Computed values

PBEsol predicts that CaTiIr2 (P4/mmm) (remark: doubtful) has a Fermi-surface average of vF of 5.980 10⁵ m/s.

HISS gives In3Ga2Al2Sb7 (I-4m2) an atomic volume of 31.0 Å³/atom.

PBEsol predicts that AlVO4 (aluminium orthovanadate) (F-43m) (under an applied pressure of 1.5 GPa) (remark: without LO-TO splitting) has an ω_max(Γ) of 1059 cm^-1.

As measured, Y2O3 (Ia-3) at ambient pressure has a highest zone-centre phonon of 592 cm⁻¹ (powder, Raman). r2SCAN gives Y2O3 (yttrium sesquioxide) (Pbcn) (under an applied pressure of 5 GPa) (remark: without LO-TO splitting) an ω_max(Γ) of 596 cm^-1.

PBEsol predicts that GaAlAsSb (Pmc2_1) has a calculated minimum direct band gap of 0.152 eV.

N12 gives Fr2NaGaCl6 (Fm-3m) an effective mass of electrons of 0.49 m₀.

Experimentally, Ca2Nb2O7 (P21) has a refractive index of 2.16 (single crystal, middle principal value). PBEsol predicts that Ca2Nb2O7 (C2/m) has an average high-frequency dielectric constant of 3.617 and a directionally averaged long-wavelength refractive index of 1.902.

r²SCAN+D4 predicts that CsBrF2 (Pnnm) (at 4 GPa) has an average high-frequency dielectric constant of 2.718 and a directionally averaged long-wavelength refractive index of 1.649.